Q: What does DFT (PBE) give for zincblende ZnS in F4̄3m (under 3 GPa) (remark: without LO-TO splitting)?
A: The maximum zone-center phonon frequency (no LO-TO splitting) is 281 1/cm.
In the lab, ZnS (F-43m) at ambient pressure shows a highest zone-centre phonon of 276.9 cm⁻¹ (inelastic neutron scattering at room temperature).

Task: estimate the DFT (r2SCAN) result for ZrRuSi in P6̄2m ((112̄0)-plane biaxial strain: +1%).
Answer: (112̄0) out-of-plane strain -0.754 %

Task: estimate the DFT (PBEsol) result for AgCu₃Co₂Bi₂ in R3m.
Answer: DOS near EF (about ±0.2 eV) 0.853 states/eV per atom, spin polarization around the Fermi energy -31.78 % and maximum local spin moment 0.819 μ_B

Q: What does DFT (PBEsol) give for Sr₂RuBiO₆ in P4/mmm (fixed Sr₂RuNbO₆ cell)?
A: The net spin moment is 0.15 μ_B/atom.

Task: estimate the MACE-MPA-0 (machine-learned potential) result for NbRhCoAg in Pmmm.
Answer: B0 190 GPa

Q: What does PET-OMat-S (machine-learned potential) give for high-temperature clinoenstatite (MgSiO3) in C2/c (+1% biaxial strain in the (010) plane, other dimensions held)?
A: The energy difference ΔE with respect to the unstrained lattice is 1.749 meV atom⁻¹ and the ⟨σ∥⟩ (tension positive) is 2.584 GPa.

Task: estimate the DFT (PBEsol) result for Au₃CdPb in P3m1 (-1.5% uniaxial deformation along [112̄0], cell otherwise fixed).
Answer: mean nearest-neighbor separation 2.799 Å, shortest Pb–X distance (X in the first shell) 2.837 Å and maximum first-shell Pb–neighbour separation r_max 3.460 Å

Task: estimate the rigid-ion Morse (force field) result for ZrO₂ in Pca2₁ ((001)-plane biaxial strain: +2%).
Answer: atomic volume 11.7 Å³/atom
In the lab, unstrained ZrO2 (Pca21) shows a volume of 11.28 Å³/atom (diffraction).

Task: estimate the DFT (PBEsol) result for Sr₂ZnN₂ in I4/mmm ((001)-plane biaxial strain: -1%).
Answer: a-axis lattice constant 3.779 Å, lattice constant c 12.75 Å, calculated density 4.902 g/cm3, mean nearest-neighbor separation 2.105 Å, shortest Zn–X distance (X in the first shell) 1.821 Å and maximum first-shell Zn–neighbour separation r_max 1.821 Å
When unstrained Sr2ZnN2 (I4/mmm) is measured, a = 3.857, c = 12.935 Å (diffraction).

Task: estimate the DFT (LDA) result for MnAu₂ in I4/mmm.
Answer: net spin moment 1.29 μ_B/atom
In experiments on MnAu2 (I4/mmm), the saturation moment per atom is 1.16 μB (tetragonal, in a saturating field, field-induced ferromagnetic state, extrapolated to infinite field and 0 K, magnetization).

Q: What does PET-OMat-S (machine-learned potential) give for YSc₄InN₆ in P4mm?
A: The atomic volume is 12.4 Å³/atom.

Q: What does DFT (PBEsol) give for LaIn₃ in Pm3̄m?
A: The a-axis lattice constant is 4.705 Å, the calculated density is 7.704 g/cm3 and the mean nearest-neighbor separation is 3.327 Å.
As measured, it has a = 4.732 Å.

Q: What does SCAN give for AgCl in P6₃mc?
A: The lowest Γ-point phonon frequency excluding acoustic modes (imaginary reported as negative) is 83.25 1/cm.

Task: estimate the DFT (LDA) result for 4H-Ag (initialized in the P63/mmc phase).
Answer: polycrystalline shear wave velocity 1.873 km/s and Debye temperature from elastic constants 247.9 K
Experimentally, Ag (Fm-3m) has a transverse speed of sound of 1.6 km/s (isotropic) and a Debye temperature of 210 K (calorimetric, specific heat).

Q: What does MACE-MPA-0 (machine-learned potential) give for Pb3C2Ge in Imm2?
A: The polycrystalline shear modulus in the Voigt-Reuss-Hill approximation is 25.60 GPa and the isotropic Young's modulus in the Voigt–Reuss–Hill (VRH) scheme is 67.22 GPa.

Task: estimate the optB86b-vdW result for Zn2HfGeO6 in R3.
Answer: calculated smallest valence-to-conduction band gap at the same k-point 2.834 eV

Task: estimate the DFT (PBEsol) result for PtNi₄Cu₅ in P4/mmm.
Answer: formation enthalpy 0.06 eV/atom

Q: What does MACE-MPA-0 (machine-learned potential) give for GeSi3O8 in P312 (P312 order with 38% unlike pairs)?
A: The atomic volume is 16.8 Å³/atom.

Task: estimate the DFT (PBEsol) result for ZrWC in P3m1.
Answer: Debye temperature from elastic constants 340.7 K

Q: What does hybrid DFT (HSE06) give for GeSiO₄ in Cmmm?
A: The calculated VBM–CBM gap is 4.69 eV.

Q: What does DFT (PBEsol) give for CdHg₂Zn₃O₆ in Cm ((100)-plane biaxial strain: -3%)?
A: The a-axis lattice constant is 19.32 Å, the b lattice parameter is 3.249 Å, the lattice constant c is 5.254 Å, the calculated density is 8.114 g/cm3, the mean nearest-neighbor separation is 2.027 Å and the shortest Cd–X distance (X in the first shell) is 2.144 Å.

Q: What does DFT (PBEsol) give for Li2GaAlO4 in Pc?
A: The calculated smallest valence-to-conduction band gap at the same k-point is 4.042 eV.

Q: What does PET-MAD-S 1.6 (machine-learned potential) give for Hf₃Nb₂O₁₀ in I4/mmm ((001)-plane biaxial strain: +2.4%)?
A: The energy difference ΔE with respect to the unstrained lattice is 23.45 meV atom⁻¹ and the ⟨σ∥⟩ (tension positive) is 14.43 GPa.

Q: What does DFT (PBEsol) give for GeSi₂ in P3̄m1 (remark: without LO-TO splitting)?
A: The maximum zone-center phonon frequency (no LO-TO splitting) is 489 1/cm.

Q: What does DFT (PBEsol) give for NaLi3H8N4 in C2 (at 3 GPa)?
A: The calculated smallest valence-to-conduction band gap at the same k-point is 3.153 eV.

Q: What does DFT (PBE) give for MgZnO2 in P3m1?
A: The electron effective mass is 0.26 m_e.

Task: estimate the MS2 result for Mn6InSb in P-6m2 (spins ferromagnetic).
Answer: DOS near EF (about ±0.2 eV) 0.673 states/eV per atom, spin polarization around the Fermi energy -12.81 % and maximum local spin moment 1.730 μ_B

Task: estimate the SevenNet-0 (machine-learned potential) result for Pb₂AsVO₆ in Pmm2 (remark: doubtful: it relaxed to a cell whose proportions differ from the given one's by over 8%).
Answer: lowest Γ-point phonon frequency excluding acoustic modes (imaginary reported as negative) -229.5 1/cm

Task: estimate the DFT (PBEsol) result for InAlSb₂ in P3m1 (-0.75% [112̄0] uniaxial strain).
Answer: energy difference ΔE with respect to the unstrained lattice 0.378 meV atom⁻¹ and uniaxial stress (tension positive) -0.512 GPa

Task: estimate the rigid-ion Morse (force field) result for BaTiO₃ in Amm2 ((001)-plane biaxial strain: +2.4%) (remark: doubtful).
Answer: energy difference ΔE with respect to the unstrained lattice 15.17 meV atom⁻¹ and ⟨σ∥⟩ (tension positive) 7.609 GPa

Q: What does PET-OMat-S (machine-learned potential) give for HfZr3O8 in P-42m?
A: The atomic volume is 11.5 Å³/atom.

Task: estimate the SevenNet-0 (machine-learned potential) result for WCr2B3 in C2/m (remark: without LO-TO splitting).
Answer: maximum zone-center phonon frequency (no LO-TO splitting) 770 1/cm